Simulation summary

At the r2SCAN level, ordered Ta0.5Nb0.5W (P2/m) shows a volume of 16.8 Å³ per atom.

At the PBEsol level, calcium nitride (P-3m1) (-2.4% equibiaxial strain in (10-10)) shows a volume of 16.7 Å³ per atom.

In experiments on AlPO4 (P3121), the volume is 12.86 Å³/atom (diffraction). According to PBEsol, low-cristobalite aluminum phosphate has a volume of 15.3 Å³ per atom.

At the r2SCAN level, wurtzite beryllium telluride (P63mc) shows a volume of 22.7 Å³ per atom.